First-principles data

Q: What does r2SCAN give for Ag3CuZr8 (No. 123)?
A: The ⟨q_Bader⟩(Cu) is -1.28 e and the ⟨q_Bader⟩(Ag) is -1.18 e.

Q: What does r2SCAN+rVV10 give for BiCoLa2Y (No. 123)?
A: The ρ × λ (worst axis) is 28.6 ×10⁻¹⁶ Ω m².

Q: What does HSE06 give for C10H23N2O2PS2 (P-1)?
A: The calculated minimum vertical gap between the valence and conduction bands is 4.81 eV and the calculated SOC-corrected band gap is 4.81 eV.

Q: What does HSE06 give for La2Zr2O7 (C2/m)?
A: The calculated band-gap energy is 5.64 eV.

Q: What does r2SCAN+rVV10 give for Cl2PS4Tl5 (No. 38)?
A: The hole mass along the a-axis is 0.47 m₀, the c-axis hole effective mass is 0.84 m₀ and the hole effective mass along b is 1.3 m₀.

Task: estimate the r2SCAN+rVV10 result for cesium tetrathiotungstate (No. 62).
Answer: cell volume per atom 32.9 Å^3/atom
Experimentally, it has a volume of 33.20 Å³/atom (170 K, diffraction).

Task: estimate the r2SCAN+rVV10 result for PSb2Te3Y6 (No. 12).
Answer: stiffness coefficient c11 143 GPa, stiffness coefficient c12 23.4 GPa, stiffness coefficient c13 29.3 GPa, stiffness coefficient c22 124 GPa, stiffness coefficient c23 60.7 GPa and stiffness coefficient c33 116 GPa

Q: What does r2SCAN+rVV10 give for C24H38N4NiO4P2S4 (No. 2)?
A: The mh at 12° to [100] is 20 m₀ and the effective mass of holes at 12° to the ab-plane normal is 36 m₀.

Task: estimate the r2SCAN+rVV10 shifted to the HSE06 gap result for orthorhombic AgCl2Cs.
Answer: real part of the refractive index for E ∥ a at 589 nm 1.81, refractive index for 589 nm light polarised parallel to the b-axis 1.83 and real part of the refractive index for E ∥ c at 589 nm 1.82

Q: What does r2SCAN give for Ti2Ag3 (P4/nmm)?
A: The number of electrons in occupied 3d states per Ti atom is 2.9, the centroid of the occupied Ti 3d PDOS (EF = 0) is -1.42 eV, the number of electrons in occupied 4d states per Ag atom is 9.7 and the centroid of the occupied Ag 4d PDOS (EF = 0) is -5.39 eV.

Task: estimate the r2SCAN+rVV10 result for La6NP2Te3 (No. 12).
Answer: real part of the relative permittivity at 633 nm 6.9 and imaginary part of the relative permittivity at 633 nm 2.6

Q: What does r2SCAN give for Cs3AgHg2F9 (P-3m1)?
A: The number of electrons in occupied 2p states per F atom is 5.7 and the centroid of the occupied F 2p PDOS (EF = 0) is -3.33 eV.